Computed values

Within DFT-HSE06, rhombohedral KMoBr6 (R-3m) (on the lattice of RbMoBr6) is found to have a calculated electronic band gap of 1.24 eV.
Within AM05, orthorhombic In5N2PAs2 (Imm2) (remark: doubtful: it includes the strain energy of another functional's geometry) is found to have an E_f of -0.04 eV per atom.
Within sX-LDA, cubic NaAg3VTe4 (P-43m) is found to have a net magnetization of 0.11 Bohr magnetons per atom.
Within HSE06+D3(BJ), orthorhombic vanadium(V) sulfide (Pmmn) is found to have a calculated electronic band gap of 1.21 eV.
BaSr2PdO5 (Immm) was studied in DFT-r2SCAN, where its calculated electronic band gap equals 0.00 eV.
tetragonal Na3GaI4 (I4/mmm) (+3% uniaxial strain along [110], other dimensions held) was studied in DFT-PBEsol, where its strain-induced change in total energy equals 2.352 meV/atom and its applied uniaxial stress (σ > 0 for tension) equals 0.810 GPa.
orthorhombic ordered Cs0.5Rb1.5PF5 (Pmm2) was studied in r2SCAN+D4 (remark: doubtful), where its average electron effective mass equals 1.20 m_0.
Within OFR2, tetragonal Pt6NiBi (P4/mmm) is found to have an E_f of -0.01 eV per atom.
Li4CuBr5 (R3m) (-1% uniaxial strain along [11-20]) was studied in AM05, where its calculated Eg (direct) equals 2.023 eV.
Within rSCAN, trigonal In7Sn2 (P-31m) (remark: doubtful: it includes the strain energy of another functional's geometry) is found to have an E_f of 0.06 eV per atom.
cubic Au2Si (Fm-3m) was studied in BLYP, where its single-crystal elastic constant C44 equals 17.26 GPa, its ν_VRH equals 0.397, its longitudinal wave velocity of the polycrystalline aggregate equals 3.119 km/s, its speed of sound (shear waves, polycrystal) equals 1.288 km/s and its θD^el equals 159.5 K.
trigonal KWOsO6 (P312) was studied in DFT-PBEsol, where its optical reflectivity at a wavelength of 589 nm equals 28.07 %, its index of refraction at 589 nm equals 3.149, its extinction coefficient κ (λ = 589 nm) equals 0.545, its index of refraction at 193 nm equals 2.222 and its extinction coefficient κ (λ = 193 nm) equals 0.837.
rhombohedral Ba6Ni5O15 (R32) was studied in DFT-PBEsol, where its cell volume per atom equals 13.6 Å^3/atom.
Within DFT-r2SCAN, Hf (Im-3m) is found to have a cell volume per atom of 22.2 Å^3/atom. As measured, Hf (P63/mmc) has a volume of 22.38 Å³/atom (diffraction).
Within M06-SX, tetragonal K2BaIrO4 (I-4m2) (+2% biaxial strain in the (001) plane, other dimensions held) is found to have a calculated electronic band gap of 3.02 eV.
tetragonal Ta4AlPb (I422) was studied in PET-OMAD-S (machine-learned potential), where its bulk modulus B equals 166 GPa.